Calculated properties

When monoclinic ordered AgGaSe0.25S0.25Te1.5 [Pm] is calculated with GGA-PBEsol, the mass density is 7.334 g cm⁻³, the mean NN distance is 2.765 Å, the cell parameter a is 6.850 Å, the unit cell dimension b is 3.960 Å, the c-axis lattice parameter is 13.44 Å and the conventional unit cell angle β is 99.89 degrees.
We ran r2SCAN meta-GGA on tetragonal intermetallic Pd5Cu3 [P4/mmm] and found that its mean atomic volume is 14 Å³ per atom.
We ran PBEsol+SOC on NpSbSe [P4/nmm] and found that its magnetization M is 1.1 μB per atom.
We ran DFT-LDA on hexagonal intermetallic Cu6AlSn [P-6m2] (remark: doubtful: it includes the strain energy of another functional's geometry) and found that its ΔEf is -0.1 eV per atom.
When orthorhombic intermetallic Mn3Pt4Ni [Cmmm] (uniaxial strain ε = +3.6% along [100]) is calculated with MACE-MPA-0 (machine-learned potential), the elastic strain energy is 5.434 meV/atom and the uniaxial stress (tension positive) is 3.311 GPa.
We ran r2SCAN meta-GGA on orthorhombic lutetium zirconium silicide (LuZrSi2) [Amm2] (at the lattice parameters of YLuSi2) and found that its mean NN distance is 2.706 Å and its Zr-site bond length averaged over the 7 nearest neighbours is 2.955 Å.
When monoclinic intermetallic Pd8Sn3 [C2/m] is calculated with r2SCAN meta-GGA (remark: without LO-TO splitting), the maximum zone-center phonon frequency (no LO-TO splitting) is 198 1/cm.
As measured, C26H12Br4FeO2S12 (C2/c) has a = 39.69, b = 7.01, c = 13.14 Å (296.1 K, X-ray diffraction, on the paper's own axes). When monoclinic C26H12Br4FeO2S12 [C2/c] (+1% (001) biaxial strain) is calculated with r²SCAN+D3(BJ), the cell parameter a is 39.96 Å, the unit cell dimension b is 6.979 Å, the c-axis lattice parameter is 12.84 Å, the mass density is 2.156 g cm⁻³, the mean NN distance is 1.402 Å and the shortest H nearest-neighbour distance is 1.080 Å.
We ran optB88-vdW on monoclinic W2N3I3 [Pm] (remark: doubtful) and found that its electronic density of states near the Fermi level (within about 0.2 eV) is 0.325 states/eV per atom.
We ran r2SCAN meta-GGA on PbTiP2O8 [C2/m] and found that its mean atomic volume is 13 Å³ per atom.
When cubic rubidium potassium manganese fluoride (RbKMnF6) [F-43m] (UUDD spin arrangement) is calculated with HSE06 hybrid DFT, the magnetization M is 0.0 μB per atom.
We ran MACE-MPA-0 (machine-learned potential) on orthorhombic Cu2ZnSiS4 (CZSiS) [Pmn21] (under uniaxial strain of +4.5% in the [010] direction, other dimensions fixed) and found that its elastic strain energy is 12.55 meV/atom and its uniaxial stress (tension positive) is 4.632 GPa.
When trigonal intermetallic RuCu5Al4 [P3m1] is calculated with SevenNet-l3i5 (machine-learned potential) (remark: without LO-TO splitting), the maximum zone-center phonon frequency (no LO-TO splitting) is 319 1/cm.
When Ta2VSnSe8 [P3m1] (-3% uniaxial strain along [11-20], other dimensions held) is calculated with r²SCAN+rVV10, the electronic density of states near the Fermi level (within about 0.4 eV) is 0.410 states/eV per atom, the spin polarisation of the electronic states near the Fermi level is 30.54 %, the maximum local spin moment is 1.445 Bohr magnetons, the elastic strain energy is 8.290 meV/atom and the uniaxial stress (tension positive) is -4.112 GPa.
When orthorhombic CH3SiNO [Pnma] is calculated with HSE06+BSE, the binding energy Eb of the lowest-energy direct exciton is 2.703 eV, the optical gap (lowest bright exciton) is 5.669 eV and the n(589 nm) with excitonic effects is 1.704.
When bromoform (CHBr3) [P63] (at 4.5 GPa) is calculated with HSE06+D3, the wavenumber of the lowest-lying optical phonon at the Brillouin zone centre (negative if imaginary) is 53.71 1/cm.
When TlTiSe2 [C2/c] is calculated with r2SCAN meta-GGA (remark: doubtful), the directionally averaged hole effective mass (harmonic mean) is 4.158 m₀.
Measurements on unstrained Ag3P11 (Cm) find a volume of 20.31 Å³/atom (diffraction). When monoclinic silver phosphide (Ag3P11) [Cm] (-4.5% (001) biaxial strain) is calculated with PET-OMat-S (machine-learned potential), the mean atomic volume is 20 Å³ per atom.
We ran GGA-PBEsol on trigonal ordered Mg0.5Cd0.5BeSe2 [P3m1] and found that its mean atomic volume is 22 Å³ per atom.
We ran r2SCAN meta-GGA on trigonal strontium tantalum titanium oxide (Sr3Ta2TiO9) [P-3m1] (uniaxial strain ε = -2.4% along [11-20]) and found that its mean atomic volume is 13 Å³ per atom.
When monoclinic cobalt bismuth sulfide (CoBiS3) [C2/m] is calculated with LAK, the electron effective mass m* is 0.29 m₀.
We ran HSE06 hybrid DFT on 2H-BaNiO3 [P63/mmc] (+1% biaxial strain in the (0001) plane) and found that its calculated E_gap is 3.2 eV.
We ran r2SCAN meta-GGA on monoclinic In2Se3S2 [Cm] and found that its Debye temperature ΘD from the average sound velocity is 213.1 K.
We ran DFT-LDA on FePtO4 [Imm2] and found that its electronic density of states near the Fermi level (within about 0.4 eV) is 0.522 states/eV per atom and its maximum local spin moment is 1.330 Bohr magnetons.
When orthorhombic intermetallic PdPt [Cmmm] is calculated with optPBE-vdW (remark: doubtful: it includes the strain energy of another functional's geometry), the ΔEf is 0.0 eV per atom.
We ran HSE06 hybrid DFT on K2PdS2 [Cmc21] and found that its calculated E_gap is 2.3 eV.
We ran vdW-DF-cx on trigonal ZnHg2STe2 [P3m1] and found that its mean atomic volume is 30 Å³ per atom.
We ran MS-B86bl on tetragonal C5H12O4 [I-4] and found that its electron effective mass m* is 0.83 m₀.
When orthorhombic intermetallic Ti6Nb3FeRu2 [Cmmm] (uniaxial strain ε = -4.5% along [100]) is calculated with GGA-PBEsol, the electronic density of states near the Fermi level (within about 0.4 eV) is 0.842 states/eV per atom, the elastic strain energy is 11.12 meV/atom and the uniaxial stress (tension positive) is -4.889 GPa.
We ran PBEsol+DMFT on HfTiSb [P-62m] and found that its max. long-lived d moment (PM state) is 0.290 Bohr magnetons, its largest instantaneous d-shell moment m_inst is 1.688 Bohr magnetons and its quasi-particle mass in units of the bare band mass is 1.208.
When orthorhombic ordered HfTiCdAl0.5Ga0.5 [Pmm2] is calculated with r2SCAN meta-GGA, the electronic density of states near the Fermi level (within about 0.4 eV) is 0.776 states/eV per atom.
We ran GGA-PBEsol on tetragonal ordered HgS0.5Se0.25Te0.25 [P-4m2] and found that its G_VRH is 13.07 GPa, its Hill-averaged Young's modulus is 36.19 GPa, its elastic constant C11 is 77.97 GPa, its elastic constant C12 is 33.24 GPa, its elastic constant C13 is 46.68 GPa and its elastic constant C33 is 61.66 GPa.